Computed values

Cs2Hg2O3 (space group Imm2) by HSE06 => theoretical band gap 3.55 eV
Zn2SiS4 (space group Pmn21) by an optimally tuned hybrid with spin-orbit coupling => theoretical band gap 4.98 eV
Rb₂NaSbBr₆ (space group Fm3̄m) by HSEsol => theoretical band gap 3.11 eV
TlCl (space group Pm-3m) by HSEsol => theoretical band gap 2.58 eV; vs lab value: band gap = 3.2 eV (single crystal, luminescence excitation spectra)
Hf₃Ni₂IrH₃ (space group C2/c) by r²SCAN => theoretical band gap 0.00 eV
RbMgSb (space group P63/mmc) by HSEsol => theoretical band gap 1.47 eV
NaOH·2H₂O (space group Cm) by r2SCAN+rVV10 => theoretical band gap 4.64 eV
Ca₂ZnN₂ (space group I4/mmm) by HSE06 => theoretical band gap 1.62 eV; vs lab value: band gap = 1.6 eV (crystalline Ca2ZnN2, powder)
SrBiO₂Cl (space group I4₁/amd) by r²SCAN => theoretical band gap 3.81 eV; vs lab value: SrBiO2Cl (Cmcm): band gap = 3.5 eV (powder)
LiPO₃ (lithium metaphosphate) (space group Aem2) by r2SCAN0 => theoretical band gap 8.70 eV
cubic K2LiAlF6 (space group Fm-3m) by PBE0 => theoretical band gap 10.79 eV
NaPdSe (space group Pbam) by r²SCAN => theoretical band gap 0.00 eV
Ba₂H₃Cl (space group P3̄m1) by r2SCANh => theoretical band gap 3.12 eV
Cu2PtCl6 (space group R-3) by HSE06 with spin-orbit coupling => theoretical band gap 1.95 eV
Fe₂Ni₃Pt₃ (space group Pmmm) by r²SCAN => theoretical band gap 0.00 eV
BaMgZnBi2 (space group Pnma) by HSE06 => theoretical band gap 0.56 eV
Ru2TiIn (space group Fm-3m) by r²SCAN => theoretical band gap 0.00 eV
PbMgCdO₄ (space group Cmc2₁) by r²SCAN => theoretical band gap 1.11 eV
Li₂SnSe₂ (space group P3̄m1) by HSEsol => theoretical band gap 1.49 eV
La2BiO3Br3 (space group Cmme) by r²SCAN => theoretical band gap 3.85 eV
ScCrC2 (space group P63/mmc) by PBE => theoretical band gap 0.00 eV
Tl2Ba2O5 (space group Pnma) by HSE06 => theoretical band gap 1.23 eV
Mg₂BeN₂ (space group P2₁/c) by HSE06 => theoretical band gap 4.09 eV
Lu₃GaO₆ (space group Cmc2₁) by HSE06 => theoretical band gap 5.12 eV
CaSn3Se4 (space group Pm-3m) by HSE06 => theoretical band gap 0.00 eV
monoclinic lithium carbonate, start: r²SCAN by GW (G₀W₀@r2SCAN) => theoretical band gap 9.49 eV; vs lab value: optical gap = 7.5 eV (roughly, between 7.1 and 7.6 eV by the onset's assumed shape, at 295 K, by reflection electron energy loss spectroscopy)
CP₂O₃NF₃ (space group P1) by r2SCAN+D4 => theoretical band gap 5.18 eV
KAlF₄ (potassium tetrafluoroaluminate) (space group P2/c) by r²SCAN => theoretical band gap 7.87 eV
Cs₄AuI₃ (space group Pm3̄m) by HSE06 => theoretical band gap 3.84 eV
LaLuS3 (space group Cmcm), start: r²SCAN by GW (G₀W₀@r2SCAN) => theoretical band gap 1.99 eV
NiMnO₃ (space group R3c) by r²SCAN => theoretical band gap 0.43 eV; vs lab value: NiMnO3 (rhombohedral, R-3): band gap = 2.2 eV (nanostructure, UV-visible absorption)
Ta5RuB4 (space group P4/m) by PBE => theoretical band gap 0.00 eV